DFT results

## V2TiO4 (#227), (311)-oriented surface, terminated by 4 O, with Ti, 3 V, Ti, 4 O and V beneath, from the bulk band edges
r2SCAN+U results
ionization potential (IP): 3.9 eV

## AlMnY3S7 (#173), (12-30)-oriented surface, terminated by 2 S, with S beneath, from the bulk band edges
r²SCAN results
ionization potential (IP): 6.0 eV

## IrF5 (#15), (100)-oriented surface, F-terminated, with F and IrF beneath, from the bulk band edges
r2SCAN+rVV10 results
ionization potential (IP): 8.7 eV

## monoclinic PdSe2, (100)-oriented surface, Se-terminated, with Pd beneath, from the bulk band edges
HSE06 results
ionization potential (IP): 6.1 eV

## BeHgSe2 (#122), (101)-oriented surface, terminated by a half layer of Hg, with Se beneath, from the bulk band edges
r²SCAN results
ionization potential (IP): 5.9 eV

## SnAg2SrSe3S (#1), (1-11)-oriented surface, SeS-terminated, with SrAg2Sn beneath, from the bulk band edges
r2SCAN+rVV10 results
ionization potential (IP): 4.9 eV

## GaIn3O6 (#206), (111)-oriented surface, terminated by 3 O, with 3 O and 6 O beneath, from the bulk band edges
r²SCAN results
ionization potential (IP): 6.8 eV

## C3H5LiO4 (#14), (010)-oriented surface, H-terminated, with O beneath, from the bulk band edges
r2SCAN+rVV10 results
ionization potential (IP): 6.6 eV

## half-Heusler BiNiSc, (110)-oriented surface, BiNiSc-terminated, with BiNiSc beneath, from the bulk band edges
HSE06 results
ionization potential (IP): 3.8 eV

## SrGeWO6 (#149), (11-22)-oriented surface, terminated by a half layer of O, with O, a half layer of O and SrGeW beneath, from the bulk band edges
r²SCAN results
ionization potential (IP): 8.4 eV

## Ga2TeSe4 (#87), (100)-oriented surface, terminated by 2 Se, with Ga2Te beneath, from the bulk band edges
HSE06 results
ionization potential (IP): 6.4 eV

## spinel MgY2Se4, (110)-oriented surface, terminated by a half layer of YSe2, with YMgSe2 beneath, from the bulk band edges
HSE06 results
ionization potential (IP): 6.5 eV

## wurtzite ZnO, (11-20)-oriented surface, ZnO-terminated, with ZnO beneath, from the bulk band edges
HSE06 results
ionization potential (IP): 7.0 eV
measured: ZnO (P63mc): ionisation energy 8 eV (approximate)

## MgZn3Se4 (P-43m), (100) surface, ending in half a plane of Zn over 2 Se, from the bulk band edges
r²SCAN results
ionization potential (IP): 5.9 eV

## NiAs-type BaO (#194), (10-12)-oriented surface, Ba-terminated, with 2 O beneath, from the bulk band edges
HSE06 results
ionization potential (IP): 3.9 eV
measured: BaO (Fm-3m): ionisation energy 5 eV (photoemission threshold)

## Zn7MgO8 (#156), (21-30)-oriented surface, terminated by ZnO (out of MgZnO2), with a half layer of Zn2O2, a half layer of Zn2O2, a half layer of Zn2O2 and MgZnO2 beneath, from the bulk band edges
r²SCAN results
ionization potential (IP): 6.2 eV

## NaSbF6 (Fm-3m), (100) surface, ending in F over NaSbF4, from the bulk band edges
r²SCAN results
ionization potential (IP): 10.6 eV

## InF2 (#15), (11-1)-oriented surface, terminated by a half layer of In, with F beneath, from the bulk band edges
r²SCAN results
ionization potential (IP): 5.6 eV

## La2MoN4 (P21/c), (011) surface, ending in N over N and LaN, from the bulk band edges
r²SCAN results
ionization potential (IP): 4.0 eV

## GaS (R3m), (0001) surface, ending in S over Ga, from the bulk band edges
HSE06 results
ionization potential (IP): 6.1 eV
measured: GaS (P63/mmc): ionisation energy 6.5 eV (ultraviolet photoemission in ultrahigh vacuum)

## NbNaN2 (#166), (0001)-oriented surface, terminated by a half layer of Na, with N beneath, from the bulk band edges
HSE06 results
remark: The ionisation energy lies outside the usual range, so it may be wrong
ionization potential (IP): 1.4 eV

## La7GdO12 (I212121), (101) surface, ending in La over LaGdO6, from the bulk band edges
HSE06 results
ionization potential (IP): 5.1 eV

## SrGeTeO6 (P312), (11-20) surface, ending in 2 O over O, from the bulk band edges
HSE06 results
ionization potential (IP): 8.9 eV

## HgCu2SiSe3S (#8), (11-1)-oriented surface, terminated by a half layer of Hg, with Se beneath, from the bulk band edges
HSE06 results
ionization potential (IP): 5.3 eV